Q: What does PBE0@PBE give for NaNbSe2 [P63/mmc]?
A: The theoretical Eg (direct) is 2.391 eV.

Q: What does HSE06@PBE give for cubic intermetallic NaLi2Bi [Fm-3m] (using the NaLi2Sb cell parameters)?
A: The theoretical Eg (direct) is 1.504 eV.

Experiment gives unstrained SiC (3C, F-43m) a smallest direct gap of 6.0 eV (298 K).
Task: estimate the HSE06@PBE result for 3C-SiC [F-43m] (-1% [001] uniaxial strain).
Answer: theoretical Eg (direct) 5.758 eV

Experimentally, BP (F-43m) has a smallest direct gap of 4.25 eV (film, photo- and electroreflectance).
Task: estimate the DFT (PBE) result for c-BP (under uniaxial strain of +2.4% in the [111] direction, other dimensions fixed).
Answer: theoretical Eg (direct) 3.008 eV

Q: What does HSE06@PBE give for rhombohedral Sr2AsBr [R-3m]?
A: The theoretical Eg (direct) is 2.088 eV.

As measured, ZnS (F-43m) has a band gap of 3.68 eV (zinc blende, direct, bulk).
Q: What does HSE06@PBE give for zinc-blende ZnS [F-43m]?
A: The theoretical Eg (direct) is 3.418 eV.

Experimentally, BeTe (F-43m) at ambient pressure has a smallest direct gap of 4.1 eV (298 K).
Task: estimate the LAK result for zinc-blende BeTe (under 4 GPa pressure).
Answer: theoretical Eg (direct) 4.002 eV

Q: What does HSE06@PBE give for B1 MgS (-1.5% [110] uniaxial strain)?
A: The theoretical Eg (direct) is 4.946 eV.

Task: estimate the HSE06@PBE result for alpha-KHF2 (under 8 GPa pressure).
Answer: theoretical Eg (direct) 10.25 eV

Q: What does HSE06@PBE give for cubic elpasolite Cs2NaYF6?
A: The theoretical Eg (direct) is 9.378 eV.

Experimentally, unstrained In0.5Ga0.5P (alloy, F-43m) has a band gap of 1.92 eV (298 K, totally disordered alloy, near 1:1 Ga:In).
Task: estimate the DFT (PBEsol) result for CuAu-ordered In0.5Ga0.5P [P-4m2] (biaxially strained by +3% in the (001) plane).
Answer: theoretical Eg (direct) 0.736 eV

In experiments on Ga0.5In0.5N (alloy, wurtzite, P63mc), the band gap is 1.75 eV (film, 295 K, optical absorption).
Task: estimate the HSE06@PBE result for trigonal ordered Ga0.5In0.5N [P3m1].
Answer: theoretical Eg (direct) 1.244 eV